Calculated properties

Sr3AsN [Pnma]; HSEsol; heat of formation -1.02 eV per atom
KPt2In [I-42d]; r2SCAN; heat of formation 0.09 eV per atom
CsAuPb4 [I4/mcm]; r2SCAN; heat of formation -0.15 eV per atom
Ba3Y4O9 [R32]; PBE; heat of formation -3.18 eV per atom
Cs2PtAs2 [Cmcm]; r2SCAN+rVV10; heat of formation -0.65 eV per atom
CoVCl4 [Cmcm]; r2SCAN+rVV10; heat of formation -1.36 eV per atom
ScNbO4 [I-4m2]; HSE06; heat of formation -3.20 eV per atom
Rb2AgNbS4 [Fddd]; r2SCAN; heat of formation -1.21 eV per atom
BaZrSe3 [Fddd]; r2SCAN+rVV10; heat of formation -1.78 eV per atom
TaCo2Al5 [I4/mmm]; r2SCAN; heat of formation -0.43 eV per atom
YHfPO2 [P3m1]; PBE; heat of formation -2.67 eV per atom
KCoVO4 [I-4]; r2SCAN+U; heat of formation -2.08 eV per atom
KMn2AsS [I4mm]; r2SCAN+rVV10; heat of formation -0.93 eV per atom
ordered Na0.5Li0.5FeCl3 [Pmn21]; r2SCAN; heat of formation -1.45 eV per atom
LaCoSn [Pnma], no spin; PBE; heat of formation -0.45 eV per atom
Bi2Ge3Te6 [R3m]; r2SCAN+rVV10; heat of formation -0.12 eV per atom [lab value: Bi2Ge3Te6 (R-3m): formation enthalpy = -266.9 kJ/mol (powder, 298 K, EMF of concentration cells)]
Th2VN3 [Immm]; r2SCAN; heat of formation -1.69 eV per atom
Ti2NbPb [P42/mmc]; r2SCAN; heat of formation -0.07 eV per atom
SmPtSi [P63/mmc]; PBE; heat of formation -1.12 eV per atom
NaPS3 [R-3]; HSE06; heat of formation -0.37 eV per atom
WFeB2 [Pnma], no spin; r2SCAN; heat of formation -0.18 eV per atom
KLaAlF7 [P21]; r2SCANh; heat of formation -4.02 eV per atom
Co8PdS8 [Fm-3m]; r2SCAN; heat of formation -0.43 eV per atom
TlBaBO3 [P-3m1]; r2SCAN; heat of formation -2.42 eV per atom
GaOsO4 [P-421m]; r2SCAN; heat of formation -1.50 eV per atom
Mg2ZrBr6 [P-3m1]; r2SCAN+rVV10; heat of formation -1.57 eV per atom
Pb29O50 [C2/m]; r2SCAN+rVV10; heat of formation -1.04 eV per atom
ZrTc2 [Fd-3m]; r2SCAN; heat of formation -0.33 eV per atom
KCuZnTe2 [Cccm]; r2SCAN; heat of formation -0.64 eV per atom
CuBe2AlSe4 [Pc]; HSE06; heat of formation -0.85 eV per atom
Ti6Sb2H [P-4m2]; r2SCAN; heat of formation -0.47 eV per atom
YOs2 [Fd-3m]; r2SCAN; heat of formation -0.28 eV per atom [lab value: YOs2 (P63/mmc): formation enthalpy = -74.4 kJ/mol, or -0.257 eV/atom (powder, direct synthesis calorimetry at 1473 K)]